{"formula": "lanthanum(III) bromide", "sg": "P63/mmc, no. 194", "xc": "SevenNet-0 (machine-learned potential)", "formation energy [eV per atom]": -1.97, "observed": "LaBr3 (P63/m): formation enthalpy = -904.3 kJ/mol (298.15 K, quoted from Cordfunke and Konings' critical assessment)"}